Compound  Symmetry  Theory  Volume per atom [Å³/atom]  experimental value
Zr<sub>2</sub>Co<sub>2</sub>In  P4/mbm, tetragonal  PET-OMat-S (machine-learned potential)  17  -
LaY5Ta2O14  C2/m  DFT-PBEsol  13  -
Li<sub>2</sub>CdSiO<sub>4</sub>  Pmn2<sub>1</sub>, orthorhombic  DFT-PBEsol  11  Li2CdSiO4 (Pnma): volume = 11.11 Å³/atom (diffraction)
CaRuO<sub>3</sub> (calcium ruthenium trioxide)  I4/mcm, tetragonal  MACE-MPA-0 (machine-learned potential)  12  CaRuO3 (Pnma): volume = 11.29 Å³/atom (diffraction)
SnSi<sub>4</sub>C<sub>5</sub>  Cm, monoclinic  DFT-PBEsol  11  -
zinc blende gallium nitride  -  DFT-PBE  12  GaN (P63mc): volume = 11.52 Å³/atom (diffraction)
alpha-cristobalite silica  -  Vashishta (force field)  14  volume = 14.27 Å³/atom (296 K, diffraction)
Sc<sub>5</sub>InN<sub>6</sub>  C2/m, monoclinic  PET-OMat-S (machine-learned potential)  12  -